Computed values

Crystal; Symmetry; Case; experimental value; Functional; Remark; Result
Ru3Ir2Co; C2/m; -1% biaxial strain in the (100) plane; -; PET-OMat-S (machine-learned potential); -; "strain energy Es 5.046 meV per atom; average of the two in-plane principal stresses (tension taken as positive) -6.124 GPa"
Zn2NBr; -; 2D sheet; -; PW91; doubtful; EA 3.64 eV
zinc blende SiGe; #216; -; Si0.5Ge0.5 (alloy, amorphous): optical gap = 1.43 eV (film, hydrogenated a-Si,Ge:H, about 50 at.% Ge, magnetron sputtered, Tauc plot); optB86b-vdW; -; theoretical band gap 0.57 eV
monoclinic GaVTe4; #10; -; -; DFT-LDA; -; magnetization M 0.00 μ_B/atom
rhombohedral Na2TaNbO6; #148; -; -; DFT (PBEsol); -; theoretical band gap 2.30 eV
monoclinic Ag2BiO3; #7; -; Ag2BiO3 (Pnn2): optical gap = 1.25 eV (roughly, at an unstated temperature, by spectroscopic ellipsometry, on a polycrystal); mBJ; -; theoretical band gap 1.23 eV
GaSbSeTe2; -; 2D sheet; -; r2SCAN meta-GGA; -; "average nearest-neighbor distance 2.847 Å; height difference Δz between the highest and lowest atoms 6.625 Å; cell parameter a 4.085 Å; average Ga-site bond length (6 nearest neighbors) 2.808 Å"
Pt3NiGe2Si2; Pm; +3% biaxial strain in the (100) plane; -; PET-OMat-S (machine-learned potential); -; V/N 15.9 Å³ per atom
tetragonal SnSi2Ge3; #119; -; -; DFT (PBEsol); -; V/N 23.4 Å³ per atom
tetragonal zirconium trialuminide; -; at 7.5 GPa; "ZrAl3 (I4/mmm) at ambient pressure: density = 4.098 g/cm³ (X-ray density); ZrAl3 (tetragonal, I4/mmm) at ambient pressure: a = 4.01, c = 17.32 Å"; r2SCAN meta-GGA; -; "cell parameter a 3.921 Å; cell length c 16.85 Å; density 4.415 g/cm³; average nearest-neighbor distance 2.774 Å; distance from aluminum to the closest atom in its first coordination shell 2.773 Å; longest Al–X distance (X = first-shell neighbor) 2.952 Å"
monoclinic Nb6CN5; #10; -; -; PET-MAD-S 1.6 (machine-learned potential); -; softest optical mode frequency at q = 0 (negative if unstable) -237.7 cm⁻¹
Pd3GaBiS2; R-3m; -; -; DFT-LDA; doubtful: it includes the strain energy of another functional's geometry; ΔEf -0.38 eV/atom
Hf3ZrO8; I-42m; -; -; GW (G0W0 from PBE); -; theoretical band gap 6.01 eV
Ba2HfZrO6; Fm-3m; -3% biaxial strain in the (001) plane; -; SevenNet-l3i5 (machine-learned potential); -; "strain energy Es 31.38 meV per atom; average of the two in-plane principal stresses (tension taken as positive) -11.81 GPa"
CdSe; Fm-3m; -; -; DFT-LDA; -; Fermi-surface average of vF 4.582 10⁵ m/s
SnGeO4; I-4m2; +2.4% uniaxial strain along [001], other dimensions held; -; DFT (PBE); without LO-TO splitting; top zone-centre optical mode 738 cm⁻¹
HgS; P63mc; +1.5% biaxial strain in the (0001) plane; unstrained HgS (P3121): highest zone-centre phonon = 342 cm⁻¹ (Raman and infrared spectroscopy); DFT (PBEsol); without LO-TO splitting; top zone-centre optical mode 278 cm⁻¹
orthorhombic HfTiGe2Si2; #22; +2.4% biaxial strain in the (001) plane, other dimensions held; -; DFT (PBE); -; "average nearest-neighbor distance 2.671 Å; distance from hafnium to the closest atom in its first coordination shell 2.692 Å; longest Hf–X distance (X = first-shell neighbor) 2.966 Å"
tetragonal Ba2RuNbO6; #123; -; -; MACE-MPA-0 (machine-learned potential); without LO-TO splitting; top zone-centre optical mode 568 cm⁻¹
trigonal Mn2SSe; #156; -; -; PET-OMat-S (machine-learned potential); not the ground state; "C44 16.06 GPa; polycrystalline Poisson's ratio ν (Hill average) 0.344; longitudinal sound velocity vl (polycrystalline) 4.476 km s⁻¹; transverse wave speed cT in a polycrystalline solid 2.185 km s⁻¹; Debye temperature ΘD from the average sound velocity 252.3 K"
Al4TeSeS2; -; 2D sheet; -; BLYP; doubtful; conduction-band effective mass 0.43 m₀
monoclinic CoPt2RuSi4; #6; at 6 GPa; -; SCAN; -; magnetization M 0.03 μ_B/atom
orthorhombic Fe4GaAlB4; #65; spins alternating (001) planes; -; DFT (PBE); -; magnetization M 0.00 μ_B/atom
tetragonal HfTiCu2Ge2; #107; +1.2% biaxial strain in the (110) plane; -; SevenNet-0 (machine-learned potential); -; "strain energy Es 2.567 meV per atom; average of the two in-plane principal stresses (tension taken as positive) 2.137 GPa"